With PBEsol, we obtain for dimolybdenum nitride (I4$_{1}$/amd) (ε$_{biax}$ = +1.2% in the (001) plane) a volume of 11.9 Å³ per atom. When unstrained Mo2N (I41/amd) is measured, the volume is 11.76 Å³/atom (diffraction).
With PET-OMat-S (machine-learned potential), we obtain for Zn$_{4}$SnSe$_{5}$ (I4/mmm) a volume of 21.2 Å³ per atom.
Calculations on ordered NiGe$_{0.25}$Si$_{0.75}$ (R3) (uniaxially strained by +2.4% along [1-100]) with PBE yield a volume of 12.1 Å³ per atom.
Calculations on ZnTe (P63mc) with LDA yield a volume of 26.6 Å³ per atom. As measured, ZnTe (F-43m) has a volume of 28.22 Å³/atom (diffraction).
With MACE-MPA-0+D3(BJ) (machine-learned potential), we obtain for hexagonal gallium(II) sulfide (ε$_{biax}$ = +1% in the (0001) plane) a volume of 22.5 Å³ per atom. Experiment gives unstrained GaS (P63/mmc) a volume of 21.57 Å³/atom (diffraction).
Calculations on Fe7Co (P2/m) with PBEsol yield a volume of 10.9 Å³ per atom.
With rev-vdW-DF2, we obtain for In$_{2}$Te$_{2}$S (R3m) a volume of 28.5 Å³ per atom.
Calculations on ordered CdSn$_{0.5}$Ge$_{0.5}$As$_{2}$ (Aem2) with LDA yield a volume of 25.9 Å³ per atom.
Calculations on Cd$_{5}$Zn$_{2}$S$_{7}$ (R3m) with LDA yield a volume of 22.7 Å³ per atom.
Calculations on NiCoC2O6 (R-3) (+0.8% biaxial strain parallel to (10-10)) with PBE yield a volume of 9.5 Å³ per atom.
Calculations on rock-salt zirconium nitride with LDA yield a volume of 11.6 Å³ per atom. Measurements on it find a volume of 11.99 Å³/atom (diffraction).
With PBE+U, we obtain for Sr$_{3}$CoNb$_{2}$O$_{9}$ (C2) a volume of 13.4 Å³ per atom.
With PBE, we obtain for Ni$_{4}$Pt$_{2}$Si$_{3}$ (Amm2) (uniaxially strained by +1% along [010]) a volume of 12.8 Å³ per atom.
With PBE, we obtain for SmFeAl (Amm2) a volume of 18.9 Å³ per atom.
Calculations on CuGaPCl (R3m) (uniaxially strained by +4.5% along [0001]) with PET-MAD-S 1.6 (machine-learned potential) yield a volume of 20.8 Å³ per atom.
Calculations on WCS (C2/m) (under 5 GPa) with r2SCAN yield a volume of 11.6 Å³ per atom.
Calculations on Au$_{2}$Ag$_{2}$In (P3m1) with PBEsol yield a volume of 17.9 Å³ per atom.
Calculations on ordered Mg$_{0.5}$Cd$_{0.5}$Sn$_{0.5}$Ge$_{0.5}$O$_{3}$ (R3) (ε$_{biax}$ = -1.5% in the (0001) plane) with PET-OMat-S (machine-learned potential) yield a volume of 11.2 Å³ per atom.
With GFN1-xTB (tight binding), we obtain for ordered Hf$_{0.2}$Ti$_{0.8}$N (I4/m) (ε$_{biax}$ = -1.5% in the (100) plane) a volume of 9.2 Å³ per atom.
With PBE, we obtain for TiMo (Cmmm) a volume of 16.0 Å³ per atom.
With PBEsol, we obtain for Ga$_{2}$AlP$_{3}$ (I-4m2) a volume of 20.5 Å³ per atom.
With PBEsol, we obtain for Ru$_{2}$NiCu$_{2}$ (Immm) a volume of 12.1 Å³ per atom.
Calculations on Pd$_{9}$In$_{2}$Sn (P-3m1) with r2SCAN yield a volume of 16.1 Å³ per atom.
Calculations on cubic germanium monosulfide (Fm-3m) with r2SCAN yield a volume of 19.6 Å³ per atom. Experimentally, GeS (Pnma) has a volume of 20.54 Å³/atom (diffraction).
Calculations on Zn2SbI (P-6m2) (at 0.5 GPa) with SevenNet-0 (machine-learned potential) yield a volume of 24.9 Å³ per atom.
Calculations on AuGaNCl (R3m) with PET-OMAD-S (machine-learned potential) yield a volume of 15.2 Å³ per atom.
Calculations on BaSr$_{2}$O$_{3}$ (P-3m1) (ordered P-3m1 structure with 33% unlike-atom pairs) with SevenNet-l3i5 (machine-learned potential) yield a volume of 19.0 Å³ per atom.
With rSCAN, we obtain for TaWAl10 (P312) a volume of 15.5 Å³ per atom.
Calculations on KSn$_{2}$Cl$_{5}$ (I4/mcm) (under 4 GPa) with r2SCAN yield a volume of 23.9 Å³ per atom.
With PBE+D3(BJ), we obtain for Sb$_{2}$OTe$_{2}$ (P4/nmm) a volume of 25.7 Å³ per atom.
Calculations on Cu2Al2SSe3 (C2) with LDA yield a volume of 20.0 Å³ per atom.
With r2SCAN, we obtain for TiSi3O8 (P-4m2) (+2% uniaxial strain along [001]) a volume of 18.6 Å³ per atom.